First-principles data

Formula  Symmetry  Case  Method  Result  experiment
Cs4CdSb2Cl12  R-3m  -  DFT-HSE06  calculated min. direct gap 3.25 eV  -
TlUS3  R-3  -  r2SCAN+rVV10  bulk modulus B 33 GPa  -
LuY2Co  Pnma  -  DFT-PBEsol  ΔEf -0.15 eV atom⁻¹  -
Ni2Mo3O8  P6_3mc  -  r2SCAN+U  volume per atom 10.9 Å³/atom  -
Ba3Fe2O8  C2/m  -  DFT-r2SCAN  magnetic moment per atom 0.00 μB per atom  -
CdNiTc2O6  Pc  -  r2SCAN+U  magnetic moment per atom 0.00 μB per atom  -
K2C2O5  C2  -  an optimally tuned hybrid (PBE-based)  excess of the minimum direct energy gap over Eg as predicted by the optimally tuned hybrid 0.00 eV; tuned amount of Fock exchange in the short range 38.8 %; ⟨r²⟩ − ⟨r⟩² of the Wannier function used for tuning 2.03 Å²  -
ErRu2In  Fm-3m  -  DFT-r2SCAN  d component of the Er local density of states at the Fermi level 0.40 per eV per Er atom  -
CsEu2Br4Cl  I4/mcm  -  r2SCAN+rVV10  ΔEf -2.37 eV atom⁻¹  -
CaRu3Si2  P6/mmm  -  DFT-r2SCAN  ΔEf -0.48 eV atom⁻¹  -
NaLaSe2  Fd-3m  -  DFT-PBE  volume per atom 29.1 Å³/atom  -
La2MgAg2  Immm  -  DFT-r2SCAN  volumetric mass density 6.35 g/cm³; energy relative to competing phases 22 meV per atom; cohesive energy of the solid 3.31 eV atom⁻¹; D(EF) 0.78 per eV per atom  -
Ac4C2Cl5  C2/m  -  DFT-r2SCAN  volumetric mass density 6.14 g/cm³; energy relative to competing phases 15 meV per atom; cohesive energy of the solid 5.13 eV atom⁻¹; D(EF) 0.16 per eV per atom  -
CrSeCl  I4_1md  double counting: following, kelvin: 600  PBEsol+DMFT at 600 K, paramagnetic  band gap of the paramagnetic state from DMFT 1.4 eV; largest PM-state long-lived site magnetic moment along one axis calculated with DMFT 3.2 Bohr magnetons; max. local √⟨m_z²⟩ (DMFT) 3.44 Bohr magnetons  -
Eu2Pd5Au  P4/mmm  -  r2SCAN+U, with Eu²⁺ and U = 5 eV  r2SCAN+U band gap including 4f electrons 0.00 eV  -
SbBO4  I4_1/amd  -  DFT-r2SCAN  magnetic moment per atom 0.00 μB per atom  -
Ti2Cu  I4/mmm  -  DFT-r2SCAN  ΔEf -0.12 eV atom⁻¹  formation enthalpy -24.6 kJ/mol (calorimetry)
BaCaMn2O6  C222_1  -  DFT-PBEsol  magnetic moment per atom 0.00 μB per atom  -
Cs2AgRuCl6  Fm-3m  -  r2SCAN+rVV10  volumetric mass density 4.37 g/cm³; energy relative to competing phases 2 meV per atom; cohesive energy of the solid 3.40 eV atom⁻¹  -
SnP2Se6  P-31c  -  DD-RSH-CAM with spin-orbit coupling  calculated minimum direct energy gap less the fundamental gap with the dielectric-dependent range-separated hybrid DD-RSH-CAM 0.08 eV  -
CuRhSe2  P3m1  -  DFT-r2SCAN  volumetric mass density 7.19 g/cm³; energy relative to competing phases 140 meV per atom; cohesive energy of the solid 3.88 eV atom⁻¹; D(EF) 0.18 per eV per atom  -
Mn3FeC2  Pm  -  DFT-r2SCAN  magnetic moment per atom 1.64 μB per atom  -
K3CrO(CO3)2  Cmmm  -  r2SCAN+U  calculated bandgap 2.26 eV  -
inverse spinel Mn2FeO4  Imma  -  DFT-PBE  magnetic moment per atom 0.14 μB per atom  Mn2FeO4 (spinel): saturation moment per atom 0.221 μB